DFT results

When tetragonal Fe2SiGe [No. 123] is calculated with GGA-PBEsol (remark: without LO-TO splitting), the highest phonon wavenumber at q = 0 (without LO–TO splitting) is 349 1/cm.
When CaSb2HfO6 [R3] is calculated with GGA-PBEsol, the C33 is 40.65 GPa, the C44 is 19.13 GPa, the Poisson's ratio from the Hill-averaged bulk and shear moduli is 0.212, the longitudinal sound velocity vl (polycrystalline) is 3.368 km/s, the polycrystalline shear wave velocity is 2.035 km/s and the ΘD (elastic) is 266.8 K.
We ran r²SCAN50 on Ba3Sc2Cu2O5S2 [I4/mmm] and found that its calculated VBM–CBM gap is 5.89 eV. Measurements on Ba3Sc2Cu2O5S2 (I4/mmm) find a band gap of 3.27 eV (powder, diffuse reflectance).
We ran HSE06 hybrid DFT on ilmenite-type zinc tin trioxide and found that its calculated VBM–CBM gap is 3.36 eV. Experimentally, it has an optical gap of 3.7 eV (at an unstated temperature, by optical absorption).
We ran GGA-PBEsol on orthorhombic tantalum zirconium titanium nitride TaZr2TiN4 [No. 25] and found that its density of electronic states g(E) within roughly 0.2 eV on either side of the Fermi level is 0.361 states/eV per atom, its polycrystalline shear modulus in the Voigt-Reuss-Hill approximation is 170.4 GPa, its VRH-averaged elastic modulus E is 428.6 GPa, its Poisson's ratio from the Hill-averaged bulk and shear moduli is 0.257, its longitudinal sound velocity vl (polycrystalline) is 7.636 km/s and its polycrystalline shear wave velocity is 4.365 km/s.
When monoclinic Pb3Sn3Se2Te4 [No. 12] is calculated with GGA-PBEsol, the ΔHf is -0.37 eV atom⁻¹.
We ran r²SCAN+D3(BJ) on orthorhombic Ca3GeO [No. 74] ((001) in-plane biaxial strain of +1.5%) and found that its calculated smallest valence-to-conduction band gap at the same k-point is 0.326 eV. Experiment gives Ca3GeO (Imma) an optical gap of 0.8 eV (from a Tauc plot for a direct gap, at room temperature, by diffuse reflectance, on a pressed powder).
When cubic SiGe3C4 [No. 215] is calculated with r2SCAN meta-GGA, the highest Γ-point phonon frequency of the simulation cell is 789.8 1/cm and the ΔH_mix relative to SiC (F-43m) and GeC (F-43m) is 5.353 meV atom⁻¹.
We ran r2SCAN meta-GGA on orthorhombic barium lithium silver phosphide Ba4Li3AgP4 [No. 44] and found that its mh* (harmonic average over directions) is 0.350 m0, its highest Γ-point phonon frequency of the simulation cell is 365.6 1/cm and its ΔH_mix relative to BaAgP (P63/mmc) and BaLiP (P63/mmc) is -0.163 meV atom⁻¹.
When monoclinic Cd4MgBeSe5Te [No. 8] is calculated with r2SCAN meta-GGA, the calculated smallest valence-to-conduction band gap at the same k-point is 1.360 eV.
We ran DFT-LDA on tetragonal barium strontium gold oxide BaSrAu4O4 [No. 119] and found that its electron band mass is 0.12 m0.
We ran HSE06 hybrid DFT on tetragonal iridium germanide Ir3Ge [No. 140] and found that its cell volume per atom is 14.1 Å³/atom.
When MoNb2N3 [Cm] is calculated with r2SCAN meta-GGA, the density of electronic states g(E) within roughly 0.2 eV on either side of the Fermi level is 0.346 states/eV per atom, the direction-averaged ωp is 3.918 eV and the direction-averaged resistivity scaling figure of merit (ρ0λ) is 14.41 10⁻¹⁶ Ω m².
We ran SevenNet-l3i5 (machine-learned potential) on BeZn3Te4 [P-4m2] and found that its cell volume per atom is 28.0 Å³/atom.
We ran PBEsol0 on hexagonal dilithium peroxide [No. 189] (+3% strain along [1-100], no Poisson relaxation) and found that its calculated smallest valence-to-conduction band gap at the same k-point is 5.781 eV. In experiments on unstrained LiO (P63/mmc), the optical gap is 3.0 eV (powder, 295 K, UV/Vis diffuse reflectance).
We ran r2SCAN meta-GGA on trigonal Cd5MgS4Se2 [No. 164] and found that its cell volume per atom is 20.7 Å³/atom.
We ran r²SCAN+rVV10 on cubic Li-Pt-In compound LiPtIn2 [No. 225] and found that its cell volume per atom is 17.4 Å³/atom.
When orthorhombic lead cadmium telluride Pb3CdTe4 [No. 47] ((001) in-plane biaxial strain of +1%) is calculated with GGA-PBEsol, the total energy per atom referenced to zero strain is 1.768 meV atom⁻¹ and the mean in-plane normal stress in the tension-positive convention is 0.872 GPa.
When rhombohedral barium lead iodide BaPbI [No. 166] is calculated with SOGGA (remark: doubtful: it includes the strain energy of another functional's geometry), the ΔHf is -1.17 eV atom⁻¹.
We ran PET-MAD-S 1.6 (machine-learned potential) on tetragonal GeSi3 [No. 115] and found that its cell volume per atom is 20.8 Å³/atom.
When monoclinic potassium silver thorium sulfide K2Ag2ThS4 [No. 12] (-1.6% uniaxial deformation along [100]) is calculated with GGA-PBEsol, the cell volume per atom is 24.1 Å³/atom.
We ran HSE12s on wurtzite indium monobismuthide and found that its calculated VBM–CBM gap is 0.00 eV.
We ran GGA-PBEsol on orthorhombic cesium titanium selenide Cs2TiSe3 [No. 63] and found that its polycrystalline shear modulus in the Voigt-Reuss-Hill approximation is 10.24 GPa, its VRH-averaged elastic modulus E is 26.69 GPa, its Poisson's ratio from the Hill-averaged bulk and shear moduli is 0.303, its longitudinal sound velocity vl (polycrystalline) is 2.831 km/s and its polycrystalline shear wave velocity is 1.504 km/s.
When tetragonal beryllium copper tin telluride BeCu2SnTe4 [No. 121] is calculated with GGA-PBEsol, the minimum optical phonon frequency ω_min at the Γ point (imaginary modes negative) is 52.85 1/cm.
When rhombohedral tetraarsenic triselenide [No. 166] (at 3 GPa) is calculated with sX-LDA, the calculated VBM–CBM gap is 0.00 eV.
We ran optB86b-vdW on rhombohedral Cu-Pt compound Cu3Pt [No. 166] (remark: doubtful: it includes the strain energy of another functional's geometry) and found that its ΔHf is -0.03 eV atom⁻¹. When Cu3Pt (Pm-3m) is measured, the formation enthalpy is -43.2 kJ/mol.
When Ag3NbS2TeSe [Cm] is calculated with r2SCAN meta-GGA, the minimum optical phonon frequency ω_min at the Γ point (imaginary modes negative) is 39.02 1/cm, the average ε∞ is 5.429 and the static refractive index n(0) averaged over directions is 2.330.
When monoclinic W2S3Se [No. 6] is calculated with optPBE-vdW, the cell volume per atom is 19.7 Å³/atom.
When monoclinic HfSnSe2Te2 [No. 12] ((100) in-plane biaxial strain of +1%) is calculated with HSE12+SOC, the density of electronic states g(E) within roughly 0.2 eV on either side of the Fermi level is 0.327 states/eV per atom.
When hexagonal Sr-Ag compound SrAg5 [No. 191] is calculated with DFT-LDA, the minimum optical phonon frequency ω_min at the Γ point (imaginary modes negative) is 48.93 1/cm.
When tetragonal Sc-Pd-Ni compound Sc3Pd2Ni [No. 123] (-1% uniaxial deformation along [110]) is calculated with r²SCAN+SOC, the density of electronic states g(E) within roughly 0.2 eV on either side of the Fermi level is 0.582 states/eV per atom, the total energy per atom referenced to zero strain is 0.526 meV atom⁻¹ and the stress along the uniaxial loading direction (positive for tension) is -1.179 GPa.
We ran rVV10 on monoclinic sulfur(IV) oxide [No. 4] (at 3 GPa) and found that its minimum optical phonon frequency ω_min at the Γ point (imaginary modes negative) is 80.44 1/cm.